First-principles data

DFT-r2SCAN run on Cs2Au2Sn (space group I-42d) finished: formation energy = -0.42 eV/atom
r2SCAN+rVV10 run on tetragonal CsAgCdTe2 (space group I-4m2) finished: calculated band gap = 1.46 eV
r2SCAN+rVV10 run on Sc2GeF8 (space group P4/nmm) finished: formation energy = -3.66 eV/atom
DFT-PBE run on orthorhombic Ba2TlO (space group Cmme) finished: volume = 38.8 Å³/atom
DFT-r2SCAN run on orthorhombic Na2NiSe2 (space group Cmc21) finished: density = 4.11 g/cm³, energy above competing phases = 14 meV/atom, cohesive energy = 3.25 eV/atom
r2SCAN+rVV10 run on hexagonal BaAlSi (space group P-6m2) finished: density = 3.86 g/cm³, energy above competing phases = -35 meV/atom, cohesive energy = 4.08 eV/atom, states at Fermi level = 0.46 per eV per atom
DFT-PBE run on monoclinic potassium hexaiodorhenate (K2ReI6) (space group P21/c) finished: volume = 42.5 Å³/atom [measured: K2ReI6 (Pc): volume = 38.75 Å³/atom (295 K, diffraction)]
r2SCAN+rVV10 run on AlSiTe3 (space group P-31m) finished: formation energy = -0.33 eV/atom
DFT-r2SCAN run on orthorhombic Mn2Os (space group Pnma) finished: density = 12.18 g/cm³, cohesive energy = 4.90 eV/atom, states at Fermi level = 0.87 per eV per atom
DFT-r2SCAN run on MgMnNi6 (space group Fm-3m) finished: density = 7.88 g/cm³, cohesive energy = 4.22 eV/atom, states at Fermi level = 0.495 per eV per atom
r2SCAN+rVV10 run on rhombohedral MgInGaTe4 (space group R3m) finished: magnetic moment = 0.00 μB/atom
DFT-PBE run on hexagonal NpPd3Be2 (space group P6/mmm) finished: largest atomic moment = 3.85 μB, magnetisation = 0.55 T, size of the spin polarisation at Fermi level = 65 %, lead of parallel spins over the best other order = 2 meV per magnetic atom